DFT results

Compound, Space group, System, Method, Remark, Theoretical band gap [eV], measured
ordered AgSe₀.₅S₀.₅, "R3̄m, rhombohedral", -, r2SCAN, -, 0.00, -
Cd₂MgSe₃, "P3m1, trigonal", +4.5% uniaxial deformation along [11̄00], r²SCAN0, -, 2.84, -
rock-salt AgBr, -, under 3 GPa pressure, HSE06@PBE, -, 1.94, "AgBr (Fm-3m) at ambient pressure: band gap = 2.5 eV (powder, UV-vis diffuse reflectance)"
TlInNb₂S₄Se₄, -, 2D form, HSE06, "doubtful: the step to a band edge, which was taken from another method's bands, may not hold here", 0.00, -
SiPBr, "Ima2, orthorhombic", +3% uniaxial deformation along [001], GW (G0W0@PBEsol), -, 1.95, -
NbRhCoAg, "Pmmm, orthorhombic", "ε_biax = +3% in the (001) plane, all other strains zero", revTPSS, -, 0.00, -
Zr2WMoS8, Pm, -, PBE+D3(BJ), -, 0.00, -
WMoSeTe3, -, sheet, LDA, -, 1.19, -
Li₆CdO₄, "P4₂/nmc, tetragonal", -, LDA (VWN), -, 2.67, -
ZnHgSeTe, "P3m1, trigonal", -, PW91, -, 0.00, -
alpha-cristobalite-like CO₂, -, -, HSEsol, -, 8.90, -
TiS, "P6₃/mmc, hexagonal", -0.8% uniaxial deformation along [0001], PBE, -, 0.00, -
CoNiCuSn, "P2₁/m, monoclinic", +1.5% uniaxial deformation along [001], vdW-DF-cx, -, 0.00, -
BiBa₂NbO₆, "P4/mmm, tetragonal", using the YBa₂NbO₆ cell parameters, r2SCAN, -, 0.00, "BiBa2NbO6 (double perovskite, R-3): band gap = 2.8 eV (film, 300 K, UV-vis-NIR absorption)"
TiGeSi₂O₈, "P3m1, trigonal", using the SnGeSi₂O₈ cell parameters, PBE0, -, 6.71, -
ordered Ge₀.₅Si₀.₅O₂, "I4̄, tetragonal", -, HSE06@PBE, -, 6.70, -